{"compound": "AlB2As3", "space_group": "I-4m2, tetragonal", "system": "(100) slab, thickness t = 8.9 Å", "method": "DFT-HSE06", "remark": "doubtful: so small a gap may close between the k-points", "calculated band gap E_g [eV]": 0.04}
{"compound": "Li2BrI", "space_group": "Cm", "system": "(010) surface, 10.8 Å film", "method": "HISS", "calculated band gap E_g [eV]": 5.87}
{"compound": "RhWTi2", "space_group": "P4/mmm, tetragonal", "system": "(110) slab, thickness t = 6.6 Å", "method": "HSE03", "calculated band gap E_g [eV]": 0.00}
{"compound": "LaCrCl3F3", "space_group": "Fmm2", "method": "optB86b-vdW+U+SOC", "calculated band gap E_g [eV]": 2.13}
{"compound": "GaAgS2O8", "space_group": "C2/m, monoclinic", "method": "DFT-HSE06", "calculated band gap E_g [eV]": 5.01}
{"compound": "InPdPtLa", "space_group": "P-6m2, hexagonal", "system": "(11-20) slab, thickness t = 6.9 Å", "method": "DFT-HSE06", "calculated band gap E_g [eV]": 0.00}
{"compound": "Y5Sc3As4P4", "space_group": "C2/m", "method": "DFT-HSE06", "calculated band gap E_g [eV]": 0.00}
{"compound": "La2Ca3BaN4", "space_group": "Pm, monoclinic", "method": "vdW-DF2", "calculated band gap E_g [eV]": 0.00}
{"compound": "MoTi5", "space_group": "Cmmm, orthorhombic", "method": "r²SCAN+SOC", "calculated band gap E_g [eV]": 0.00}
{"compound": "Al3Rh2Nb", "space_group": "P4/mmm, tetragonal", "system": "(110) slab, thickness t = 4.2 Å", "method": "MS-PBEl", "calculated band gap E_g [eV]": 0.00}
{"compound": "VOF", "space_group": "P4_12_12, tetragonal", "method": "DFT (LDA)", "calculated band gap E_g [eV]": 0.00}
{"compound": "In3Ir", "space_group": "Pnma, orthorhombic", "system": "(100) slab, thickness t = 7.5 Å", "method": "DFT-HSE06", "calculated band gap E_g [eV]": 0.00, "measured": "bulk In3Ir (P42/mnm): band gap 0 eV (metallic, no gap)"}